DFT results

Within PET-MAD-S 1.6 (machine-learned potential), zinc-blende InSb (F-43m) (+1.2% uniaxial strain along [110]) (remark: without LO-TO splitting) is found to have a highest phonon wavenumber at q = 0 (without LO–TO splitting) of 176 cm⁻¹. When unstrained InSb (zincblende, F-43m) is measured, the highest zone-centre phonon is 179.6 cm⁻¹ (300 K, polarized micro-Raman).
CdMgRb₂F₆ (Fm3̄m, no. 225) (+1.5% biaxial strain in the (001) plane) was studied in DFT (PBEsol) (remark: without LO-TO splitting), where its highest phonon wavenumber at q = 0 (without LO–TO splitting) equals 474 cm⁻¹.